Crystal	Theory	Polycrystalline longitudinal sound velocity [km s⁻¹]	Polycrystalline transverse sound velocity [km s⁻¹]	Debye characteristic temperature from elastic data [K]	experimental value
cubic perovskite BaSnO<sub>3</sub>	SevenNet-l3i5 (machine-learned potential)	6.144	3.622	487.9	longitudinal speed of sound = 6.373 km/s (polycrystal, 95% dense, ultrasonic pulse-echo), transverse speed of sound = 3.814 km/s (ceramic, 95% dense, ultrasonic pulse-echo), Debye temperature = 522 K (cubic, ceramic, from elastic constants)